Simulation summary

Calculations on AgAuF6 (space group Ia-3) with r²SCAN+rVV10 yield a net magnetic moment of 0.00 μB per atom.
Calculations on Cs3LiBS4 (space group C2/m) with r²SCAN yield a density of 2.94 g/cm³, an energy above competing phases of 52 meV/atom and a cohesive energy of 3.59 eV/atom.
Calculations on CaCeV2O8 (space group I-4m2) with HSE yield a calculated least direct gap of 3.24 eV.
With r²SCAN, we obtain for rubidium metaphosphate (space group Pnma) an electronic permittivity by r2SCAN of 2.22.
Calculations on MgBe2O3 (space group Pbcn) with r²SCAN yield a volume of 8.2 Å³ per atom.
With r²SCAN+U, we obtain for Cr2B2O5 (space group Cmmm) a net magnetic moment of 0.00 μB per atom.
With r²SCAN, we obtain for ReNi4 (space group I4/m) a net magnetic moment of 0.00 μB per atom.
With r²SCAN+U, we obtain for Ca3Fe4O9 (space group C2/m) a largest atomic moment of 3.89 μB, a magnetisation of 0.00 T and a lead of parallel spins over the best other order of -82 meV per magnetic atom.
With r²SCAN, we obtain for Lu6Cu2Sn (space group Immm) a density of 9.90 g/cm³, an energy above competing phases of 33 meV/atom, a cohesive energy of 4.43 eV/atom and a states at Fermi level of 0.55 per eV per atom.
With r²SCAN+rVV10, we obtain for alpha-strontium phosphate (space group R-3m) a volume of 12.6 Å³ per atom. When it is measured, the volume is 12.76 Å³/atom (diffraction).
With r²SCAN+U, we obtain for CoGaAl2O6 (space group R3) a formation energy of -2.52 eV per atom.
Calculations on CaCuF4 (space group I4/mcm) with GGA-PBE yield a formation energy of -2.73 eV per atom.
With r²SCAN+U+rVV10, we obtain for ordered W0.5Mo0.5Cl3 (space group P-31c) a formation energy of -1.20 eV per atom.
With r²SCAN, we obtain for Y2Mn3S6 (space group C2/m) a largest atomic moment of 4.36 μB, a magnetisation of 0.00 T and a lead of parallel spins over the best other order of -18.2 meV per magnetic atom.
Calculations on KBe2(BO3)F2 (space group R32) with r²SCAN yield a density of 2.44 g/cm³, an energy above competing phases of -26 meV/atom and a cohesive energy of 5.81 eV/atom. As measured, it has a density of 2.4 g/cm³ (single crystal).
With r²SCAN+U+rVV10, we obtain for LiFe(AsO4)(OH) (space group P-1) a calculated least direct gap of 2.89 eV.
Calculations on GdPd2Au (space group P4/mmm) with r²SCAN yield a volume of 18.1 Å³ per atom.
With r²SCAN+U+rVV10, we obtain for KVWCl6 (space group P-6) a net magnetic moment of 0.00 μB per atom.
With HSE, we obtain for La2MnH7 (space group R-3m) a calculated band gap of 2.30 eV.
With r²SCAN, we obtain for YFeN2 (space group I-42d) a volume of 14.1 Å³ per atom.
With r²SCAN+U, we obtain for Mo2O5 (space group C2/c) a largest atomic moment of 0.64 μB, a magnetisation of 0.29 T, a size of the spin polarisation at Fermi level of 100 % and a lead of parallel spins over the best other order of 7 meV per magnetic atom.
With r²SCAN, we obtain for LaPtSi (space group Imm2) a formation energy of -1.17 eV per atom.
With the RPA on formation and cohesion (on PBEsol's orbitals), we obtain for Nb5Si3 (space group I4/mcm) a formation energy by the RPA of -0.70 eV per atom. Experiment gives it a formation enthalpy of -485.3 kJ/mol (298 K).
Calculations on thorium titanate (space group C2/c) with r²SCAN yield a formation energy of -3.61 eV per atom. When ThTi2O6 (monoclinic (thorutite), C2/m) is measured, the formation enthalpy is -3095 kJ/mol (298 K).
Calculations on RuVTe (space group F-43m) with r²SCAN yield a largest atomic moment of 1.33 μB, a magnetisation of 0.21 T, a size of the spin polarisation at Fermi level of 100 % and a lead of parallel spins over the best other order of 31 meV per magnetic atom.
Calculations on ZrAuIn (space group F-43m) with r²SCAN yield a Bader charge of Au of -1.84 e.
With GGA-PBE, we obtain for antiperovskite Ba3SnO (space group Pm-3m) a formation energy of -1.43 eV per atom.
Calculations on Sr11Cu2S7 (space group R3m) with r²SCAN yield a volume of 31.2 Å³ per atom.
Calculations on η-manganese(II) nitride (transition: Néel) with PBE linear response, mean field yield a mean-field Néel temperature by linear response of 1361 K.
Calculations on ordered RbAcSe0.5S1.5 (space group Pm) (gap: G0W0, wavelength: 589, thickness: 500) with an independent-particle absorption spectrum (r²SCAN+rVV10, shifted to G0W0's gap) yield a Abbe number of 23.1.
Calculations on Cs2TeCl4F2 (space group I4/mmm) with r²SCAN+rVV10 yield a volume of 28.9 Å³ per atom.
Calculations on GdAlSi2 (space group P-3m1) with r²SCAN yield a net magnetic moment of 0.00 μB per atom.